DFT results

Ir3In2Al in P4/mmm, no. 123; r2SCAN+SOC; volume per atom: 16 Å^3/atom
CaLaIr in P3m1, no. 156; vdW-DF-C09; volume per atom: 30 Å^3/atom
TlMnF6 in R-3, no. 148; r2SCAN+rVV10; ΔH_f: -2.4 eV atom⁻¹
Sc4Ga3N7 in R-3m, no. 166; DFT-PBEsol; θ_D from the mean sound velocity: 752.1 K
Ca2Si in Fm-3m, no. 225, uniaxial [001] strain of +4.5%; WC; strain energy E_s: 14.60 meV per atom; uniaxial stress (tension positive): 3.488 GPa
LaSe2 in Immm, no. 71, (010) in-plane biaxial strain of +1.5%; DFT-PBEsol; volume per atom: 29 Å^3/atom
ZnSnF6 in P312, no. 149; vdW-DF2; min. optical phonon freq. at Γ (imag. as negative): 112.0 cm⁻¹
Mo2SbP in Pmn21, no. 31; DFT (LDA); electronic density of states near the Fermi level (within about 0.2 eV): 0.576 states/eV per atom
CsO4I in F-43m, no. 216; DFT-PBEsol; G_VRH: 3.99 GPa; VRH-averaged elastic modulus E: 10.53 GPa; elastic constant C11: 15.80 GPa; elastic constant C12: 6.75 GPa; elastic constant C44: 3.67 GPa
Zn5S3Te2 in C2, no. 5, +3% [010] uniaxial strain, lateral dimensions fixed; DFT-r2SCAN; theoretical E_g (direct): 1.868 eV
GaAl2N3 in Imm2, no. 44; DFT-HSE06; theoretical electronic band gap: 4.5 eV; vs experiment: GaAl2N3 (alloy, P63mc): band gap 4.87 eV (film, optical transmittance and reflectance)
KTaF6 in R-3, no. 148; DFT-HSE06; ΔH_f: -3.4 eV atom⁻¹
PtTe in R-3m, no. 166, uniaxial [1-100] strain of +1.2%; rVV10 (remark: without LO-TO splitting); top zone-centre optical mode: 161 cm⁻¹; vs experiment: PtTe (R-3m): highest zone-centre phonon 185.1 cm⁻¹ (film, Raman)
Rb2NaAgTiSe4 in C222, no. 21; BEEF-vdW; ΔH_f: -1.1 eV atom⁻¹
ScZrNi2 in P4/mmm, no. 123; DFT-r2SCAN; crystallographic density D_x: 6.529 g cm⁻³; average nearest-neighbor distance: 2.735 angstrom; cell parameter a: 3.193 angstrom; cell length c: 6.325 angstrom; mean distance d_avg of the 8 nearest atoms from the Ni site: 2.757 angstrom
YN in P63/mmc, no. 194; DFT-PBEsol; elastic constant C33: 302.9 GPa; elastic constant C44: 99.53 GPa; ν_H: 0.333